G0W0 with spin-orbit coupling gives beta-arsenic telluride a theoretical band gap E_g of 0.32 eV. In the lab, As2Te3 (C2/m) shows a band gap of 1.0 eV (298 K).
r²SCAN gives potassium tungstate in C2/m a crystallographic density D_x of 4.24 g/cm3, an energy relative to competing phases of -105 meV atom⁻¹ and a cohesive energy of 5.38 eV per atom. When K2WO4 (C2/m) is measured, the density is 4.208 g/cm³ (monoclinic).
an independent-particle absorption spectrum (r2SCAN, shifted to HSE06's gap) gives Cu2GeS4Sr in P3_221 (gap: HSE06, wavelength: 589, thickness: 500) a theoretical optical absorption edge minus bandgap of 0.07 eV, an optical constant n at 589 nm of 2.67 and an optical birefringence at 589 nm of 0.014.
r²SCAN gives Bi3CuGe6O18 in P1 a crystallographic density D_x of 5.65 g/cm3 and a cohesive energy of 4.55 eV per atom.
the study of adsorption in HSE06 (starting from r2SCAN's structures) predicts that the (021) surface of LiNiCu2 in Cmmm (slab: large) has an adsorption energy E_ads of COOH calculated with the HSE06 hybrid functional of -1.99 eV, an adsorption energy E_ads of HCOO calculated with the HSE06 hybrid functional of -2.29 eV and a HSE06-calculated ΔΔE_ads(COOH − HCOO) of 0.297 eV.
r2SCAN+rVV10 predicts that cesium trifluoromethoxide in P2_1/c has a net magnetization of 0.00 μB per atom.
HSE06 gives CdZn4Se5 in I-4m2 a net magnetization of 0.00 μB per atom.
r²SCAN predicts that Bi8K2Se13 in C2/m has an enthalpy of formation of -0.61 eV per atom.
r²SCAN predicts that Ba4N4Ti in P-1 has a crystallographic density D_x of 5.68 g/cm3, an energy relative to competing phases of 44 meV atom⁻¹ and a cohesive energy of 4.58 eV per atom.
HSE06 gives La24MnTi7O48 in Cm a theoretical band gap E_g of 1.59 eV.
r2SCAN+rVV10 predicts that F48GeP16Pd3 in R3m has a crystallographic density D_x of 2.64 g/cm3, an energy relative to competing phases of 80 meV atom⁻¹ and a cohesive energy of 4.10 eV per atom.
DD-r2SCANH with spin-orbit coupling predicts that YBiV2O8 in I-4m2 has a theoretical band gap E_g of 4.59 eV. In experiments on Bi0.5Y0.5VO4 (alloy, I41/amd), the band gap is 2.7 eV (diffuse reflectance onset).